Within r2SCAN, a dilute Nb impurity in Rh9 Ti2 W1 (space group #160) is found to have a Nb solution enthalpy of -2.27 eV, an enthalpy of dissolution per Nb atom at saturation of -0.05 eV and a volume change per Nb solute atom of 2.0 Å³.
Ga1 Li1 Mg2 (space group #225) was studied in r2SCAN, where its mean atomic volume equals 18.1 Å^3/atom. Experiment gives it a volume of 17.72 Å³/atom (diffraction).
Within r2SCAN, Al1 Ge1 Mo1 (space group #153) is found to have an E_form of -0.27 eV atom⁻¹.
Within r2SCAN, the (111) surface of TmNiC2 (space group Amm2) (no spin) is found to have a surface energy σ of 1.60 J m⁻².
Within r2SCANh, N24 Nb7 Ta1 Zn16 (space group #6) is found to have a mean atomic volume of 12.5 Å^3/atom.
Within r2SCAN, Pt3ZnB (space group P-62m) is found to have a mean atomic volume of 13.9 Å^3/atom.
cuprite (Cu2O) was studied in r2SCAN, where its theoretical density equals 6.21 g cm⁻³, its formation energy with respect to competing phases equals 27 meV/atom and its atomization energy per atom equals 4.03 eV atom⁻¹. As measured, Cu2O (Pn-3m) has a density of 6 g/cm³ (cubic) and a cohesive energy of 1094.4 kJ/mol (298.15 K, atomisation enthalpy at 298 K).
Within r2SCAN, Cu1 Pr2 S1 (space group #62) (spin polarisation off) is found to have an E_form of -1.21 eV atom⁻¹.
Within r2SCAN, the (02-21) surface of NiCuBi2 (space group P-3m1) (no spin) is found to have a surface energy σ of 0.71 J m⁻².
Within LDA, Hf1 Pd1 (space group #221) is found to have a theoretical density of 13.73 g cm⁻³, a formation energy with respect to competing phases of 69 meV/atom and a density of states at the Fermi level of 0.88 per eV per atom.
LiAg7Cr8Zr8S32 (space group Fmm2) was studied in r2SCAN, where its max. atomic moment equals 2.78 μ_B, its magnetization equals 0.00 T and its FM stabilisation energy against the most favourable competing order equals -8 meV per magnetic atom.
α-Ta2C (space group #164) was studied in LDA, where its theoretical density equals 15.49 g cm⁻³, its formation energy with respect to competing phases equals -80 meV/atom and its density of states at the Fermi level equals 0.21 per eV per atom. Measurements on it find a density of 15.1 g/cm³ (298 K).